Computed values

Formula & Space group & Case & Theory & Remark & Cell volume per atom [Å³/atom] & lab value \\
\hline
Si$_{2}$GeO$_{6}$ & C2, No. 5 & - & DFT (PBEsol) & - & 13 & - \\
ZrHf3Si8 & Amm2 & - & DFT (PBEsol) & - & 16 & - \\
PtCoO$_{2}$ delafossite & - & - & DFT (PBEsol) & - & 10 & - \\
SrCaPI & Pmm2, No. 25 & at a pressure of 4.5 GPa & optB88-vdW & - & 36 & - \\
MgCdZn$_{3}$O$_{5}$ & R3m, No. 160 & - & SevenNet-l3i5+D3(BJ) (machine-learned potential) & - & 13 & - \\
VGe$_{3}$ & Pm-3n, No. 223 & +2.4% strain applied along the [111] axis & SCAN & doubtful & 16 & - \\
Hf$_{3}$CN$_{2}$ & P-3m1, No. 164 & -2% strain applied along the [0001] axis & DFT-LDA & - & 11 & - \\
Nb$_{4}$CrCN$_{4}$ & R3m, No. 160 & - & DFT (PBE) & - & 11 & - \\
InGa$_{5}$N$_{6}$ & Cm, No. 8 & - & PET-MAD-S 1.6 (machine-learned potential) & - & 12 & - \\
MgGeO$_{3}$ & R32, No. 155 & -2.4% (0001) biaxial strain & DFT (PBEsol) & - & 9 & unstrained MgGeO3 (C2/c): volume 10.88 Å³/atom (293 K, diffraction) \\
L12 MgAg$_{3}$ & - & +0.5% (001) biaxial strain & EAM (force field) & - & 18 & unstrained MgAg3 (Pm-3m): volume 17.34 Å³/atom (diffraction) \\
La$_{2}$CrNiO$_{6}$ & R-3, No. 148 & - & DFT (PBEsol) & - & 11 & - \\
Sc3GaN4 & Cmmm & - & PET-MAD-S 1.6 (machine-learned potential) & - & 11 & - \\
Al7N2P3As2 & Cm & at 3 GPa & DFT (PBEsol) & - & 17 & - \\
TeMoO$_{6}$ & P4mm, No. 99 & - & PET-OMAD-S (machine-learned potential) & - & 14 & - \\
Hf$_{3}$SnO$_{8}$ & P-43m, No. 215 & - & DFT-LDA & - & 11 & - \\